Experimentally, GaP0.2As0.8 (alloy, F-43m) has a band gap of 1.62 eV (300 K). ordered GaP0.2As0.8 [I-4m2, tetragonal] was studied in HSEsol, where its calculated bandgap energy equals 1.5 eV. Within LDA, YScB4 [P6/mmm, hexagonal] is found to have an electronic DOS in a window of about ±0.2 eV centered on the Fermi energy of 0.319 states/eV per atom. TaVGa2 [Amm2, orthorhombic] ((001) in-plane biaxial strain of +1.6%) was studied in GGA-PBEsol, where its lowest zone-center optical phonon frequency (negative if imaginary) equals 75.87 cm^-1. Within rVV10, Ti5S2Se6Te2 [P3m1] is found to have a lowest zone-center optical phonon frequency (negative if imaginary) of 15.47 cm^-1. Within N12, Cu2YGaSe4 [I-42m, tetragonal] is found to have an incompressibility of 59 GPa. WHfVO6 [P2, monoclinic] was studied in MACE-MPA-0 (machine-learned potential) (remark: doubtful: it relaxed to a cell whose proportions differ from the given one's by over 8%), where its incompressibility equals 16 GPa. Within LDA, Mg4Sb2O [I4/mmm, tetragonal] (with the lattice vectors of Mg4Bi2O) (remark: doubtful: the gap is so narrow that the bands may be crossed or inverted) is found to have a calculated bandgap energy of 0.1 eV. Within MACE-MPA-0 (machine-learned potential), ScMoN3 [Ama2, orthorhombic] ((100) in-plane biaxial strain of +3%) is found to have a strain energy E_s of 9.699 meV atom⁻¹ and a mean in-plane stress σ_∥ (positive = tensile) of 3.488 GPa. Within r2SCAN+SOC, ordered Ga0.5Al0.5P0.75As0.25 [Pmm2, orthorhombic] (remark: doubtful: it includes the strain energy of another functional's geometry) is found to have a ΔH_f of -0.6 eV per atom. HSbS2 [C2/m, monoclinic] ((010) in-plane biaxial strain of +2.4%) was studied in r2SCAN+D3(BJ), where its strain energy E_s equals 2.757 meV atom⁻¹ and its mean in-plane stress σ_∥ (positive = tensile) equals 0.800 GPa. Within GGA-PBEsol, Zn2SnSe4 [I-4, tetragonal] (3 GPa) (remark: without LO-TO splitting) is found to have a highest phonon wavenumber at q = 0 (without LO–TO splitting) of 251 cm^-1. Within HSE06, Ga2C [P-3m1, trigonal] (with the lattice vectors of Al2C) is found to have an electronic DOS in a window of about ±0.2 eV centered on the Fermi energy of 0.222 states/eV per atom and a ⟨v_F⟩ of 5.976 10⁵ m/s. Within LDA, AgGa2SbTe2 [I-4m2, tetragonal] (with the lattice vectors of AgGa2AsTe2) is found to have a lowest zone-center optical phonon frequency (negative if imaginary) of 17.74 cm^-1. Ta2AgCl12 [P-1, triclinic] was studied in HSE06+D3(BJ), where its electronic DOS in a window of about ±0.4 eV centered on the Fermi energy equals 0.184 states/eV per atom. Within HSE06, AuZn5 [P-62m, hexagonal] ((0001) in-plane biaxial strain of -0.5%) is found to have a volume per atom of 15 Å³ per atom. Within r²SCAN, AlGa3P3Sb [P3m1] is found to have a ΔH_f of -0.4 eV per atom.